{"formula": "layered CoLiO2", "sg": "#166", "experiment": "bulk modulus = 149 GPa (powder, high-pressure X-ray diffraction)", "xc": "DFT-r2SCAN", "bulk modulus B [GPa]": 164}
{"formula": "alpha-quartz SiO2", "case": "under biaxial strain of +3.6% in the (0001) plane", "experiment": "unstrained SiO2 (low-temperature quartz, P3121): density = 2.649 g/cm³; unstrained SiO2 (α-quartz, P3121): a = 4.913, c = 5.405 Å", "xc": "DFT-PBEsol", "unit cell dimension a [angstrom]": 5.137, "lattice parameter c [angstrom]": 5.431, "density ρ [g cm⁻³]": 2.412, "mean nearest-neighbor separation [angstrom]": 1.622, "minimum first-shell distance around O [angstrom]": 1.622, "first-shell O bond distance (max.) [angstrom]": 1.623}
{"formula": "tetragonal NiCo5Fe4", "sg": "#123", "case": "+3% strain applied along the [100] axis", "xc": "revTPSS", "magnetic moment per atom [μB/atom]": 2.06}
{"formula": "orthorhombic In3PdNi2", "sg": "#65", "case": "under 6 GPa", "xc": "DFT-r2SCAN", "first-shell Pd bond distance (max.) [angstrom]": 2.709, "relative volume change [%]": -4.552}